Formula; Space group; System; Functional; Remark; Result; experimental value
RuTiAl; I4mm; +4.5% shear strain between [110] and [001]; r2SCAN; -; "mean density of states in a window of roughly ±0.2 eV centred on EF 0.373 states/eV per atom; mean Fermi speed 2.690 10⁵ m/s; degree of spin polarisation around EF 33.78 %; largest atomic spin magnetic moment 0.614 μB; E_strain 9.852 meV per atom; shear stress 4.758 GPa"; -
Cs2NaZnF6; Fm-3m, cubic; under 16 GPa pressure; OFR2; doubtful: the average over energy may be far from the value at the Fermi level itself, and can even change the other way; mean density of states in a window of roughly ±0.2 eV centred on EF 1.031 states/eV per atom; -
EuGe2-type BaSi2; -; ε_biax = -2.25% in the (11-20) plane, all other strains zero; PBEsol+SOC; -; "mean density of states in a window of roughly ±0.2 eV centred on EF 0.357 states/eV per atom; mean Fermi speed 5.710 10⁵ m/s"; -
Pt3Si2; P-3m1; on the lattice of Ir3Si2; HSE06; -; mean density of states in a window of roughly ±0.2 eV centred on EF 0.467 states/eV per atom; -
Zr2PdAu; P4/mmm; -; HSE06; -; "mean density of states in a window of roughly ±0.2 eV centred on EF 0.788 states/eV per atom; mean Fermi speed 6.167 10⁵ m/s"; -
TiPtTe4; P-3m1, trigonal; -; BEEF-vdW; -; mean density of states in a window of roughly ±0.2 eV centred on EF 0.481 states/eV per atom; -
TiV2SiC4; P3m1, trigonal; -; PBEsol; -; "mean density of states in a window of roughly ±0.2 eV centred on EF 0.389 states/eV per atom; Voigt–Reuss–Hill shear modulus 68.40 GPa; polycrystalline Young's modulus (Hill) 184.4 GPa; elastic stiffness c11 314.8 GPa; elastic stiffness c12 145.9 GPa; elastic stiffness c13 147.0 GPa"; -
Y2TiInN; P4/mmm, tetragonal; lattice fixed to that of Y2HfInN; r2SCAN+SOC; -; "mean density of states in a window of roughly ±0.2 eV centred on EF 0.406 states/eV per atom; largest atomic spin magnetic moment 1.203 μB; largest orbital moment magnitude on any atom 0.025 μB"; -
IrAl6Si2; P-62m; -; r2SCAN; -; mean density of states in a window of roughly ±0.2 eV centred on EF 0.179 states/eV per atom; -
HfZn; P4/mmm, tetragonal; lattice fixed to that of TiZn; optB88-vdW; -; "mean density of states in a window of roughly ±0.2 eV centred on EF 0.736 states/eV per atom; mean Fermi speed 5.053 10⁵ m/s; Drude ħω_p (rms average over x, y and z) 6.420 eV; Drude plasma frequency for light polarized in the basal plane 7.070 eV; unscreened plasma frequency along c 4.865 eV; ρ0λ averaged over transport directions 7.409 10⁻¹⁶ Ω m²"; -
FeB; Cmcm, orthorhombic; under biaxial strain of -1.2% in the (001) plane; WC; -; "mean density of states in a window of roughly ±0.2 eV centred on EF 0.768 states/eV per atom; mean Fermi speed 2.849 10⁵ m/s; degree of spin polarisation around EF -46.18 %; largest atomic spin magnetic moment 1.448 μB"; unstrained FeB (Pnma): ordered moment = 1.1 μB (for Fe, 4 K, magnetisation)
D019 Fe3Ga; P63/mmc, hexagonal; +0.8% strain applied along the [0001] axis; r2SCAN+SOC; -; "mean density of states in a window of roughly ±0.2 eV centred on EF 0.535 states/eV per atom; largest atomic spin magnetic moment 2.502 μB; largest orbital moment magnitude on any atom 0.044 μB"; unstrained Fe3Ga (Fm-3m): ordered moment = 1.7 μB (for Fe)
TiMo7; P4/mmm, tetragonal; under biaxial strain of -2% in the (001) plane; LDA; -; mean density of states in a window of roughly ±0.2 eV centred on EF 0.502 states/eV per atom; -
WMo8; I4/mmm, tetragonal; ε_biax = +3.6% in the (100) plane, all other strains zero; BEEF-vdW; -; mean density of states in a window of roughly ±0.2 eV centred on EF 0.655 states/eV per atom; -
SrHg2In2; I4/mmm, tetragonal; lattice fixed to that of SrHg2Al2; r2SCAN; -; mean density of states in a window of roughly ±0.2 eV centred on EF 0.314 states/eV per atom; -
Nb2W3Co4; P-3m1; -; r2SCAN; -; "mean density of states in a window of roughly ±0.2 eV centred on EF 0.626 states/eV per atom; degree of spin polarisation around EF 2.93 %; largest atomic spin magnetic moment 1.813 μB"; -
Ti2Sn; P63/mmc, hexagonal; under 4 GPa pressure; PBEsol; doubtful: the average over energy may be far from the value at the Fermi level itself, and can even change the other way; mean density of states in a window of roughly ±0.2 eV centred on EF 0.567 states/eV per atom; -
Cu3Si; P63/mmc, hexagonal; -; WC; -; mean density of states in a window of roughly ±0.2 eV centred on EF 0.263 states/eV per atom; -
hexagonal WC; P-6m2, hexagonal; +2.4% strain applied along the [0001] axis; HSE12+SOC; -; "mean density of states in a window of roughly ±0.2 eV centred on EF 0.068 states/eV per atom; E_strain 18.44 meV per atom; longitudinal stress in uniaxial tension (+) or compression (−) 23.65 GPa"; -
MnAu5; P-62m, hexagonal; -; r2SCAN+rVV10; -; "mean density of states in a window of roughly ±0.2 eV centred on EF 0.335 states/eV per atom; degree of spin polarisation around EF -20.13 %; largest atomic spin magnetic moment 4.406 μB"; -
Ru2NiAl3; P-3m1, trigonal; -; HSE12s; -; mean density of states in a window of roughly ±0.2 eV centred on EF 0.180 states/eV per atom; -
AuCuGaAl; Cmme; -; HSE12s+SOC; -; mean density of states in a window of roughly ±0.2 eV centred on EF 0.230 states/eV per atom; -
BaCaAu2Ag2; P-3m1, trigonal; under 4 GPa pressure; LDA (VWN); -; mean density of states in a window of roughly ±0.2 eV centred on EF 0.298 states/eV per atom; -
LaEuPo2; P4/mmm, tetragonal; -; PBEsol+U; -; "mean density of states in a window of roughly ±0.2 eV centred on EF 0.443 states/eV per atom; mean Fermi speed 6.113 10⁵ m/s; degree of spin polarisation around EF 5.75 %; largest atomic spin magnetic moment 6.752 μB"; -